Ag1 Al6 Cu1 (P4/mmm)
functional: M06-SX
calculated bandgap energy: 0.00 eV

N2 Si1 Sr1 (I-42d)
functional: B3PW91
calculated bandgap energy: 4.99 eV
lab value: N2 Si1 Sr1 (P21/c): optical gap = 4.2 eV (roughly, at an unstated temperature)

LiMg2Hf3Ir6 (Immm)
functional: PET-OMat-S (machine-learned potential)
lowest optical-branch frequency at the BZ center (negative for an imaginary mode): 75.36 cm^-1

At2 Cl2 Cs2 Pb1 (I4/mmm), -1% uniaxial deformation along [110]
functional: BEEF-vdW
average volume per atom: 48.9 Å³ per atom

Cd1 Mg2 P2 (P3m1)
functional: PET-OMat-S (machine-learned potential)
formation enthalpy: -0.44 eV atom⁻¹

Bi1 Co1 S1 (Pmn2_1), +2.25% (010) biaxial strain
functional: r²SCAN
DOS near E_F (about ±0.2 eV): 0.226 states/eV per atom
energy relative to the unstrained structure: 10.40 meV/atom
average in-plane stress (tensile positive): 4.006 GPa

Bi1 Cu1 Hf1 S4 (Imma)
functional: HSE
electron band mass: 0.41 mₑ

Cr3N (P6322), -4.5% biaxial strain in the (0001) plane, other dimensions held
functional: r2SCAN+rVV10
DOS near E_F (about ±0.2 eV): 0.775 states/eV per atom
energy relative to the unstrained structure: 99.23 meV/atom
average in-plane stress (tensile positive): -39.89 GPa

Ag1 Ni2 Zn1 (P4/mmm)
functional: HSE
remark: without LO-TO splitting
highest phonon wavenumber at q = 0 (without LO–TO splitting): 237 cm^-1

Ag1 Hf1 Pd1 Pt1 (Pmmm)
functional: SevenNet-l3i5 (machine-learned potential)
remark: doubtful: it relaxed to a cell whose proportions differ from the given one's by over 8%; without LO-TO splitting
highest phonon wavenumber at q = 0 (without LO–TO splitting): 172 cm^-1

Cl4 Na2 Pb1 (Cmmm)
functional: GGA-PBEsol
calculated minimum direct energy gap: 3.739 eV

Li2 Se4 Sn1 Th1 (P2/m)
functional: r²SCAN
lattice parameter a: 6.869 Å
length of lattice vector b: 4.222 Å
length of lattice vector c: 7.362 Å
volumetric mass density: 5.633 g/cm³
mean nearest-neighbour (NN) spacing: 2.887 Å
lattice parameter β (conventional cell): 110.0 °

dhcp gold, relaxed from P63/mmc
functional: HISS+SOC
remark: doubtful: it includes the strain energy of another functional's geometry
structural energy difference ΔE relative to the fcc phase: 17.92 meV/atom

stannite Cu2HgGeTe4 (I-42m)
functional: HSE
calculated bandgap energy: 0.36 eV

ordered Sc0.5Ga0.25Al0.25N (P2/m), +1% uniaxial deformation along [100]
functional: PET-OMat-S (machine-learned potential)
energy relative to the unstrained structure: 0.886 meV/atom
longitudinal stress in uniaxial tension (+) or compression (−): 2.713 GPa

HfZr2TiO8 (P-42m), -0.5% biaxial strain in the (100) plane
functional: optPBE-vdW
average volume per atom: 11.0 Å³ per atom